DFT results

| formula | symmetry | case | method | remark | result | experimental value |
|---|---|---|---|---|---|---|
| monoclinic GdNbO₄ | - | fluorine incorporated on the oxygen sublattice (F_O) (3-fold site), substituted fraction x = 1/16 | r²SCAN50 | doubtful | computed widest gap near the Fermi level 4.478 eV | GdNbO4 (C2/c): optical gap 4.93 eV (from a fit that allows for excitons, at an unstated temperature, by diffuse reflectance, on a powder) |
| InAl2BAs4 | R3m | - | HISS | - | computed widest gap near the Fermi level 0.364 eV; computed gap between filled and empty levels 0.364 eV | - |
| Cd6S2Se3Te | Pm | - | HSE06@PBE | - | computed widest gap near the Fermi level 1.080 eV; computed gap between filled and empty levels 1.080 eV | - |
| alpha-P₃N₅ | C2/c | selenium incorporated on the nitrogen sublattice (Se_N) (site 3 of 3), substituted fraction x = 1/30 | TPSSh | - | computed widest gap near the Fermi level 1.729 eV; computed gap between filled and empty levels 1.109 eV; net spin moment of the cell 1 μB; largest spin moment on one atom 0.170 μB | P3N5 (amorphous): optical gap 5.1 eV (film, approximate value) |
| In₂Al₃BAs₆ | Cm | germanium incorporated on the indium sublattice (Ge_In) (site 2 of 2), substituted fraction x = 1/6 | PBEsol+D3(BJ) | - | computed widest gap near the Fermi level 0.486 eV; computed gap between filled and empty levels 0.000 eV | - |
| KInO₂ | R-3m | - | MS0 | - | computed widest gap near the Fermi level 2.765 eV; computed gap between filled and empty levels 2.765 eV | - |
| Zn₂PBr | P-4m2 | neutral phosphorus on the zinc site (P_Zn), 32 atoms per supercell | hybrid DFT (HSE06) | - | computed widest gap near the Fermi level 1.256 eV; computed gap between filled and empty levels 1.256 eV; net spin moment of the cell 1 μB; largest spin moment on one atom 0.379 μB | - |
| KLaGeSe4 | P21 | neutral Ge-on-Se antisite (site 1 of 4), 28-atom cell | TASK | - | computed widest gap near the Fermi level 1.629 eV; computed gap between filled and empty levels 1.629 eV | - |
| InGa₆P₂As₅ | Cm | neutral arsenic vacancy (V_As) (site 4 of 5), 42 atoms per supercell | hybrid DFT (HSE06) | - | computed widest gap near the Fermi level 0.763 eV; computed gap between filled and empty levels 0.000 eV | - |
| YSbS₃ | P2₁/m | lead incorporated on the antimony sublattice (Pb_Sb), substituted fraction x = 1/6 | hybrid DFT (HSE06) | - | computed widest gap near the Fermi level 1.422 eV; computed gap between filled and empty levels 0.000 eV | - |
| HgZn₅S₆ | P3m1 | phosphorus incorporated on the sulfur sublattice (P_S) (site 5 of 6), substituted fraction x = 1/24 | DFT (r2SCAN) | doubtful: the moment doesn't fit the electron count, so bands are partly filled on this k-mesh | computed widest gap near the Fermi level 1.206 eV; computed gap between filled and empty levels 0.000 eV | - |
| fluorite CaF₂ | - | lead incorporated on the calcium sublattice (Pb_Ca), substituted fraction x = 1/16 | HSE12 | - | computed widest gap near the Fermi level 7.933 eV; computed gap between filled and empty levels 7.933 eV | undoped CaF2 (Fm-3m): band gap 12.0 eV (approximate value) |
| Sr₂SnO₄ | P4₂/ncm | germanium incorporated on the tin sublattice (Ge_Sn), substituted fraction x = 1/4 | hybrid DFT (HSE06) | doubtful: this method may have relaxed the cell to another structure than the given one | computed widest gap near the Fermi level 4.573 eV; computed gap between filled and empty levels 4.573 eV | undoped Sr2SnO4 (Cmce): optical gap 4.6 eV (roughly, at an unstated temperature, by optical absorption) |
| ordered ZnS₀.₃₇₅Te₀.₆₂₅ | Pm | neutral zinc vacancy (V_Zn) (site 7 of 8), 32 atoms per supercell | hybrid DFT (HSE06) | - | computed widest gap near the Fermi level 1.805 eV; computed gap between filled and empty levels 0.000 eV | - |
| B1 AlN | - | - | hybrid DFT (HSE06) | - | computed widest gap near the Fermi level 6.070 eV; computed gap between filled and empty levels 6.070 eV | AlN (hexagonal, P63mc): band gap 5.9 eV (293 K) |
| Mg₃Zn₅S₅Se₃ | Pm | arsenic incorporated on the selenium sublattice (As_Se) (site 3 of 3), substituted fraction x = 1/6 | r²SCAN+rVV10 | doubtful: the moment doesn't fit the electron count, so bands are partly filled on this k-mesh | computed widest gap near the Fermi level 1.684 eV; computed gap between filled and empty levels 0.000 eV | - |